First-principles data

| formula | space group | system | functional | remark | result | experiment |
|---|---|---|---|---|---|---|
| SnPb₂Mg₂S₅ | R3m | - | optB86b-vdW | - | calculated smallest direct gap 0.820 eV | - |
| pyrite-type ZnO₂ | - | biaxial ε_∥ = +0.5%, (110) plane | GW (G₀W₀@HSE06) | - | calculated smallest direct gap 5.696 eV | - |
| PbScAgO₄ | I4̄ | same cell size and shape as AgScGeO₄ | PBEsol | doubtful: the gap is so narrow that the bands may be crossed or inverted | calculated smallest direct gap 0.373 eV | - |
| 2H-SiC | - | - | r2SCAN-L | - | calculated smallest direct gap 4.291 eV | SiC (cubic, F-43m): smallest direct gap = 6.0 eV (300 K) |
| Ga2AlP2As | P3m1 | - | r2SCAN | - | calculated smallest direct gap 1.954 eV | - |
| wurtzite InP | P63mc | -1.5% biaxial strain in the (10-10) plane | PBEsol+D3(BJ) | - | calculated smallest direct gap 0.621 eV | InP (P63mc): band gap = 1.42 eV (nanostructure, 300 K, photoluminescence) |
| ordered Sn₀.₅Ge₂Si₀.₅N₄ | R3m | - | evGW@r2SCAN | - | calculated smallest direct gap 2.759 eV | - |
| BeGaAlTe4 | I-4 | +1.6% biaxial strain in the (001) plane, other dimensions held | HSE06 | - | calculated smallest direct gap 2.506 eV; energy relative to the unstrained cell 3.850 meV/atom; mean in-plane stress, positive in tension 1.286 GPa | - |
| CsRbNaAlH6 | F-43m | +0.5% biaxial strain in the (001) plane | HSE06 | - | calculated smallest direct gap 3.595 eV | - |
| TaYN₂O | Ima2 | - | PBEsol | - | calculated smallest direct gap 1.398 eV | TaYN2O (alloy, Pnma): band gap = 2.1 eV (diffuse reflectance) |
| AgNCO | Cmcm | - | rev-vdW-DF2 | doubtful: it relaxed to a cell whose proportions differ from the given one's by over 8% | calculated smallest direct gap 2.275 eV | - |
| ordered Sn₀.₂₅Ge₀.₇₅O₂ | Cmmm | - | r2SCAN | - | calculated smallest direct gap 1.997 eV | - |
| CdRb₂F₄ | I4/mmm | biaxial ε_∥ = +1.6%, (001) plane | LDA | - | calculated smallest direct gap 4.796 eV | - |
| PbCdF₆ | R3̄ | biaxial ε_∥ = -1.5%, (0001) plane | LDA | - | calculated smallest direct gap 2.318 eV | - |
| Pb₃CdTeSSe₂ | Amm2 | - | HISS+SOC | doubtful: the gap is so narrow that the bands may be crossed or inverted | calculated smallest direct gap 0.496 eV | - |
| ordered Mg₀.₄Hg₀.₆Se₀.₂Te₀.₈ | R3m | - | r2SCANh | - | calculated smallest direct gap 0.476 eV | - |
| AuLaSe₂ | Pnnm | - | HSE06 | - | calculated smallest direct gap 2.374 eV | - |
| B-type Sc₂O₃ | - | - | DD-RSH-CAM+SOC | - | calculated smallest direct gap 6.919 eV | Sc2O3 (cubic, Ia-3): band gap = 6.0 eV |
| Zr₂HfGeO₈ | Cmm2 | same cell size and shape as HfTi₂GeO₈ | LDA | - | calculated smallest direct gap 2.696 eV | - |
| Sr₂Ba₂As₂O | I4/mmm | - | optB88-vdW | - | calculated smallest direct gap 0.556 eV | - |
| ordered Cs₀.₅Rb₀.₅AuTeSe₂ | C2 | +1% strain applied along the [100] axis | TASK | - | calculated smallest direct gap 2.033 eV | - |
| ordered Si₀.₂₅Ge₀.₇₅O₂ | C2/m | - | r2SCANh | - | calculated smallest direct gap 4.186 eV | - |
| wurtzite GaN | - | biaxial ε_∥ = +1%, (101̄0) plane | PBEsol | - | calculated smallest direct gap 1.723 eV | unstrained GaN (wurtzite, P63mc): band gap = 3.5 eV (300 K) |
| TaLuN₂O | Pmc2₁ | same cell size and shape as LaTaN₂O | HSE06 | - | calculated smallest direct gap 2.982 eV | - |
| YFrO₂ | P6₃/mmc | - | HSE03+SOC | - | calculated smallest direct gap 4.046 eV | - |
| Pt₂ZrS₅Se | Cm | - | r2SCAN+rVV10 | - | calculated smallest direct gap 0.898 eV | - |
| SnSrF₆ | P312 | under +3.6% shear between [112̄0] and [11̄00] | r2SCAN | - | calculated smallest direct gap 6.603 eV | - |
| K2MgTiTe4 | I-42m | - | HSE06 | - | calculated smallest direct gap 2.024 eV | - |
| PbCs₂Cl₂At₂ | I4/mmm | under an applied pressure of 3 GPa | HSE06 | - | calculated smallest direct gap 2.783 eV | - |
| Sr₂CsO₆I | R3̄ | - | MN15 | - | calculated smallest direct gap 6.364 eV | - |
| ordered Mg₀.₅Cd₀.₅Te | R3m | - | DD-r2SCANH | - | calculated smallest direct gap 2.547 eV | - |
| Mo₂WS₄Te₂ | Cm | -1% strain applied along the [010] axis | HSE06+D3(BJ) | - | calculated smallest direct gap 1.839 eV | - |